Computed values

PBE run on Nb2ZrHfSi4 in Pmmm, #47 finished: calculated Eg = 0.00 eV
revTPSS run on WNb3S7Se in P3m1, +0.5% biaxial strain in the (0001) plane finished: calculated Eg = 0.00 eV
rev-vdW-DF2 run on Ti2PtSe2Te4 in P3m1 finished: calculated Eg = 0.00 eV
r2SCAN run on gallia (Ga2O3) in P-3m1, #164 finished: calculated Eg = 2.96 eV; vs lab value: Ga2O3 (phase not stated): band gap 4.8 eV (native surface oxide on Ga)
optB88-vdW run on rhombohedral tetraaluminium tricarbide, +1% [0001] uniaxial strain finished: calculated Eg = 1.42 eV; vs lab value: unstrained Al4C3 (R-3m): band gap 2.3 eV (single crystal, optical absorption)
PBE run on ZnSe in P63mc, on the lattice of ZnS finished: calculated Eg = 1.81 eV; vs lab value: unstrained ZnSe (zincblende, F-43m): band gap 2.67 eV
PBEsol run on Au2NiPt in P2/m, #10, lattice parameters set to PtPdAu2 values finished: calculated Eg = 0.00 eV
HSE06@PBE run on magnesium metasilicate (MgSiO3) in R3c, #161, -1.6% [1-100] uniaxial strain finished: calculated Eg = 7.54 eV; vs lab value: unstrained MgSiO3 (enstatite, Pbca): band gap 8.8 eV (300 K, normal-incidence specular reflectance)
r2SCAN+D3(BJ) run on AlBN2 in Pmm2, #25, at 3 gigapascals finished: calculated Eg = 3.03 eV
PBEsol run on Zn2HfSnO6 in R3, +2.4% biaxial strain in the (11-20) plane finished: calculated Eg = 2.42 eV
RPBE run on V2Se8I in I422, #97, +0.75% [110] uniaxial strain (remark: doubtful: the gap is so narrow that the bands may be crossed or inverted) finished: calculated Eg = 0.03 eV
LDA run on PdNi3Sn4 in Pm, +3% biaxial strain in the (100) plane finished: calculated Eg = 0.00 eV
r2SCAN+rVV10 run on WReS2Se2 in P-6m2, #187 finished: calculated Eg = 0.00 eV
HSE06@PBE run on GaInN2 in P3m1, #156, -0.75% (0001) biaxial strain finished: calculated Eg = 1.48 eV; vs lab value: In0.5Ga0.5N (alloy, wurtzite, P63mc): band gap 1.75 eV (film, 295 K, optical absorption)
PBE0 run on PbGeP2 in P3m1, #156, -2.4% (0001) biaxial strain finished: calculated Eg = 1.06 eV
HSE03 run on ScYTa2O8 in C2 finished: calculated Eg = 5.19 eV